First-principles data

DFT-LDA run on tetragonal In3SnZn2 in P4/mmm finished: calculated band gap = 0.0 eV
HSE12s run on orthorhombic BaSSeTe in Pmm2 finished: calculated band gap = 0.0 eV
hybrid DFT (HSE06) run on rhombohedral LaC3O6H3 in R3m finished: calculated band gap = 6.1 eV
rev-vdW-DF2 run on orthorhombic AlMo2W in Ama2 finished: calculated band gap = 0.0 eV
DFT-LDA run on tetragonal AlGa2Ir3 in P4/mmm, +0.75% equibiaxial strain in (001) finished: calculated band gap = 0.0 eV
r2SCAN+rVV10 run on YNiSi in P4/nmm finished: calculated band gap = 0.0 eV
GW (G0W0 from HSE06) run on monoclinic O4WZn, uniaxially strained by +2.4% along [001] finished: calculated band gap = 4.9 eV
hybrid DFT (HSE06) run on orthorhombic Pd3PtSi4Ti2Zr2 in Fmm2 finished: calculated band gap = 1.1 eV
HSEsol run on tetragonal B2NP in P-4m2, +2.4% equibiaxial strain in (110), other strain components zero finished: calculated band gap = 1.9 eV
vdW-DF3-opt2 run on orthorhombic InN6Sc4Y in Pmmm finished: calculated band gap = 0.4 eV
r2SCANh run on hexagonal CsPZn in P6_3/mmc finished: calculated band gap = 1.2 eV
hybrid DFT (HSE06) run on 2H-Ag, [11-20]–[0001] shear strain: +0.75% finished: calculated band gap = 0.0 eV; vs observed: unstrained Ag (Fm-3m): band gap 0 eV (a metal, no gap)